Computed values

ordered Cs₀.₅K₀.₅O₄Br₀.₅Cl₀.₅ (R3m); HSE; volume: 18.7 Å³/atom
AuNi₂ (P-3m1); r²SCAN; volume: 13.3 Å³/atom
BiCoLa₂Ca (Imma), ε_biax = +0.5% in the (001) plane; GGA-PBEsol; volume: 28.5 Å³/atom
Pt₂TiSSe₅ (P3m1); rev-vdW-DF2; volume: 20.9 Å³/atom
ordered Cs₀.₅Rb₀.₅AgBr₃ (P4/mmm), P4/mmm-ordered, unlike-pair fraction 67%; r²SCAN (remark: doubtful: the cells may differ in a second way, such as a distortion that only some of them made, so their differences needn't come from the stated change); volume: 31.3 Å³/atom
alpha-cristobalite silica; rigid-ion Morse (force field); volume: 13.3 Å³/atom; vs measured: volume 14.27 Å³/atom (296 K, diffraction)
ZnRu₃Ta₈ (P4/mmm), 4 GPa; GGA-PBEsol; volume: 16.0 Å³/atom
Nb4GaS8 (F-43m), at 8 GPa; GGA-PBEsol; volume: 17.4 Å³/atom; vs measured: Nb4GaS8 (F-43m) at ambient pressure: volume 19.15 Å³/atom (50 K, diffraction)
CdAg₂GeSSe₃ (P1); r²SCAN; volume: 25.5 Å³/atom
Sn₄HfS₈Se₂ (C2/m), ε_biax = +3% in the (001) plane; r2SCAN+D3(BJ); volume: 24.3 Å³/atom
BaAt₂ (P-3m1); rev-vdW-DF2; volume: 54.0 Å³/atom
CoCr (Pnma), 5 GPa; GGA-PBEsol; volume: 10.4 Å³/atom
In₄IrSc₅ (P4/mmm); GGA-PBEsol; volume: 20.6 Å³/atom
CoTi₄S₈ (C2/m); GGA-PBEsol; volume: 16.1 Å³/atom
27H-silicon carbide; r2SCAN+D4; volume: 10.3 Å³/atom; vs measured: SiC (R3m): volume 10.33 Å³/atom (diffraction)
Cs2InCrBr6 (Fm-3m); HSE (remark: not the ground state); volume: 36.1 Å³/atom